{"formula": "Ge₃SSeTe", "sg": "P3m1, no. 156", "xc": "WC", "enthalpy of formation [eV atom⁻¹]": -0.21}
{"formula": "α-lead orthovanadate", "xc": "PBE", "remark": "doubtful: it includes the strain energy of another functional's geometry", "enthalpy of formation [eV atom⁻¹]": -1.86, "experiment": "Pb3V2O8 (P21/c): formation enthalpy -2374 kJ/mol, or -1.893 eV/atom (298 K)"}
{"formula": "Ge₂SiN₄", "sg": "Pm, no. 6", "case": "-1% uniaxial strain along [010]", "xc": "PET-OMAD-S (machine-learned potential)", "cell volume per atom [Å3/atom]": 11.6}
{"formula": "lead scandium tin oxide (PbSc₂SnO₆)", "sg": "P4/mmm, no. 123", "xc": "r²SCAN", "enthalpy of formation [eV atom⁻¹]": -2.06}
{"formula": "tungsten molybdenum oxide (WMoO₆)", "sg": "Amm2, no. 38", "xc": "PBEsol", "remark": "doubtful", "hole conductivity effective mass (directional harmonic mean) [mₑ]": 1.750}
{"formula": "TiOCl (titanium(III) oxychloride)", "case": "ultrathin sheet, +2.4% biaxial strain in its plane", "xc": "PBEsol", "WF [eV]": 5.19}
{"formula": "Au3Ag3Sn2", "sg": "Pmm2", "xc": "r²SCAN", "remark": "doubtful: it includes the strain energy of another functional's geometry", "enthalpy of formation [eV atom⁻¹]": 0.08}
{"formula": "TaWRu₂ intermetallic", "sg": "Pmmm, no. 47", "case": "at 5 GPa", "xc": "PET-OMat-S (machine-learned potential)", "cell volume per atom [Å3/atom]": 15.2}
{"formula": "InB₃N₄", "sg": "P4̄3m, no. 215", "xc": "PET-OMat-S (machine-learned potential)", "minimum optical phonon frequency ω_min at the Γ point (imaginary modes negative) [cm^-1]": 246.3}
{"formula": "cobalt nickel silicide (Co₂NiSi₆)", "sg": "I4/mmm, no. 139", "case": "-1% uniaxial strain along [110]", "xc": "PBE", "cell volume per atom [Å3/atom]": 12.9}
{"formula": "NiBr₂ (nickel bromide)", "sg": "R3̄m, no. 166", "xc": "r2SCAN0", "calculated bandgap [eV]": 4.75, "experiment": "band gap 3.5 eV (single crystal, 100 K, photoconductivity)"}
{"formula": "Pb3Bi2", "sg": "P-3m1", "xc": "PBEsol", "remark": "without LO-TO splitting", "highest Γ-point phonon frequency [cm^-1]": 86}
{"formula": "titanium cobalt germanide (Ti₄Co₇Ge₆)", "sg": "Im3̄m, no. 229", "case": "+2% uniaxial strain along [111], other dimensions held", "xc": "PBEsol", "mean nearest-neighbour (NN) spacing [Å]": 2.437, "shortest Ti nearest-neighbour distance [Å]": 2.670, "maximum distance from Ti to its first-shell neighbors [Å]": 2.763}
{"formula": "titanium tantalum niobium oxide (TiTa₂NbO₈)", "sg": "Immm, no. 71", "xc": "LDA", "density of electronic states g(E) within roughly 0.4 eV on either side of the Fermi level [states/eV per atom]": 0.522}
{"formula": "barium titanium tin oxide (Ba₂TiSnO₆)", "sg": "P4/mmm, no. 123", "xc": "HSE06", "calculated bandgap [eV]": 3.97}
{"formula": "Ta₂O₅ (tantalum pentoxide)", "sg": "Pmmn, no. 59", "xc": "CHGNet 0.3.0+D3(BJ) (machine-learned potential)", "cell volume per atom [Å3/atom]": 14.0, "experiment": "Ta2O5 (Pmmm): volume 12.73 Å³/atom (diffraction)"}